Calculated properties

crystal; symmetry; case; method; remark; result; lab value
rhombohedral Mg3 Se2 Te3 Zn2; R3m, no. 160; (10-10) plane strained biaxially by +1%; PBEsol; -; volume per atom 28.7 Å^3/atom; -
monoclinic Bi1 Br1 Mg1 Se2; C2/m, no. 12; -; PET-OMat-S (machine-learned potential); -; "lowest optical phonon frequency at Γ (imaginary shown as negative) 32.99 cm-1; lattice thermal conductivity at 300 K, averaged over x, y and z 0.964 W/m-K; average lattice thermal conductivity of the isotopically pure crystal at 300 K 0.970 W/m-K"; -
tetragonal Ga1 Sb1 Se4; P-42c, no. 112; -; TPSSh; -; calculated band gap 2.25 eV; -
triclinic F2 Nb1 S2; P-1, no. 2; P = 1 GPa; HSE06+D3(BJ); -; calculated direct gap E_g,dir 2.714 eV; -
orthorhombic Pd2 W1; Immm, no. 71; +3% biaxial strain parallel to (001), zero out-of-plane strain; HSE06; without LO-TO splitting; maximum zone-center phonon frequency (no LO-TO splitting) 213 cm-1; -
orthorhombic ordered ScP0.25As0.75; Cmmm, no. 65; uniaxial strain ∥ [010]: +1.5%; r2SCAN; -; volume per atom 20.3 Å^3/atom; -
sphalerite (ZnS); -; (110) plane strained biaxially by +0.8%; r2SCAN; -; "crystal density 4.093 g/cm3; mean distance to the closest neighbouring atom 2.338 Å; d_min(S–first shell) 2.338 Å; maximum first-shell S–neighbour separation r_max 2.345 Å; strain perpendicular to the (110) plane -0.572 %"; unstrained ZnS (β (cubic), F-43m): density = 4.1 g/cm³ (theoretical density)
ramsdellite TiO2; Pnma, no. 62; P = 5 GPa; GFN1-xTB (tight binding); -; calculated direct gap E_g,dir 1.984 eV; TiO2 (anatase, I41/amd) at ambient pressure: smallest direct gap = 3.98 eV (experiment quoted from earlier work)
ScTe; P63/mmc; -0.8% biaxial strain in the (0001) plane; TM; -; volume per atom 24.6 Å^3/atom; unstrained ScTe (P63/mmc): volume = 24.71 Å³/atom (293 K, diffraction)
orthorhombic Al2 As1 Ga3 Sb4; Imm2, no. 44; uniaxial strain ∥ [010]: -1.5%; r²SCAN-L; -; calculated band gap 0.53 eV; -
cubic Co1 P1 Rh1; F-43m, no. 216; -; r2SCAN; -; calculated band gap 0.00 eV; -
Ga3AlPSb3; Pmm2; -; HSE06; -; formation energy -0.30 eV atom⁻¹; -
tetragonal Ge1 Se2; I4/mcm, no. 140; -; r2SCAN; -; "crystal density 5.667 g/cm3; mean distance to the closest neighbouring atom 2.581 Å; unit-cell parameter a 6.177 Å; lattice parameter c 7.084 Å; Ge-site bond length averaged over the 8 nearest neighbours 2.982 Å"; Ge1 Se2 (amorphous): density = 4.16 g/cm³ (293 K)
monoclinic Li2 S1 Sc1 Se3 Y1; Pm, no. 6; -; r2SCAN; -; "mean high-frequency relative permittivity 6.345; mean long-wavelength refractive index 2.519"; -
rhombohedral Hg1 Mg2 S4 Zn1; R3m, no. 160; -; PET-MAD-S 1.6+D3(BJ) (machine-learned potential); -; volume per atom 22.4 Å^3/atom; -
trigonal N5 Nb3 Ru1 Ta1; P3m1, no. 156; -; r2SCAN; -; formation energy -0.85 eV atom⁻¹; -